First-principles data

| crystal | space group | system | method | calculated E_gap [eV] | measured |
|---|---|---|---|---|---|
| ThGe2 | I41/amd | (110) surface, 7.1 Å film | r2SCAN | 0.0 | - |
| romarchite (tin monoxide) | - | - | rVV10 | 0.0 | band gap 0.7 eV |
| zinc metastannate | C2/m | (001) facet, 5.9-Å-thick slab | HSE06@PBE | 3.6 | ZnSnO3 (phase not stated): band gap 3.5 eV (1e+20 carriers per cm³) |
| Li2Sn5 intermetallic | P4/mbm | (100) facet, 15.2-Å-thick slab | r2SCAN | 0.0 | - |
| SnGeO4 | Cmmm | (100) facet, 12.9-Å-thick slab | PBE0@PBE | 3.1 | - |
| orthorhombic tridymite (silica) | C222_1 | (110) facet, 4.4-Å-thick slab | PBEsol+D3 | 5.8 | bulk SiO2 (phase not stated): band gap 9.0 eV (300 K) |
| hafnium titanium chromium nitride (Hf3Ti3Cr2N8) | Immm | - | WC | 0.0 | - |
| In2AsSb | P3m1 | (11-20) facet, 9.0-Å-thick slab | PBE | 0.9 | InAs0.50Sb0.50 (alloy, zinc blende, F-43m): band gap 0.11 eV (film, 5 K, magneto-infrared transmission) |
| δ-Al3Ni2 | - | (0001) facet, 9.7-Å-thick slab | LDA | 0.0 | - |
| β-silicon nitride | - | - | PW91 | 4.3 | Si3N4 (amorphous): band gap 5.0 eV (stoichiometric) |
| SnGeSeTe | R3m | - | PBEsol | 0.2 | - |
| ZnO | F-43m | (110) surface, 9.8 Å film | HSE06@PBE | 2.7 | bulk ZnO (zinc blende, F-43m): band gap 3.27 eV |
| CuAu-type NaBi | - | (101) facet, 8.5-Å-thick slab | LDA+SOC | 0.0 | bulk NaBi (P4/mmm): band gap 0 eV (a metal, no gap) |
| β-RuP4 | P-1 | - | HSE06@PBE | 1.9 | band gap 0.64 eV (h, triclinic, powder, 400 to 550 K, thermal gap, twice the resistivity activation energy, resistivity vs temperature) |
| GeO2 | Pa-3 | (001) surface, 4.8 Å film | PBE | 1.2 | bulk GeO2 (rutile, P42/mnm): band gap 4.6 eV |
| tungsten sulfoselenide | Cm | - | rev-vdW-DF2 | 1.0 | WSeS (P3m1): optical gap 1.9 eV (film, 1 layer, 0 K, photoluminescence) |